Simulation summary

MgZnGeSiAs₄ in I4̄, #82; r²SCANh; V/N 22.9 Å^3/atom
anti-Ruddlesden-Popper Sr₄Sb₂O in I4/mmm, #139; MACE-MPA-0 (machine-learned potential); V/N 31.0 Å^3/atom
Se in C2/c, #15; r²SCAN+D3(BJ) (remark: doubtful: it relaxed to a cell whose proportions differ from the given one's by over 8%); V/N 29.1 Å^3/atom [experiment: Se (P21/c): volume 30.13 Å³/atom (diffraction)]
Pb₃SnO₆ in R3̄, #148; HSE06 hybrid DFT; V/N 14.3 Å^3/atom
Zr₄FeNiAs₂ in Pm, #6; r²SCAN+rVV10; V/N 17.5 Å^3/atom
Hf₅TiSn₂Ge in Amm2, #38; SevenNet-0 (machine-learned potential); V/N 20.9 Å^3/atom
LiC₂HO₂ in P1̄, #2; HSE06 hybrid DFT; V/N 10.0 Å^3/atom [experiment: volume 9.79 Å³/atom (120 K, diffraction)]
As₅P₃ in P1, #1; r²SCAN+rVV10; V/N 22.1 Å^3/atom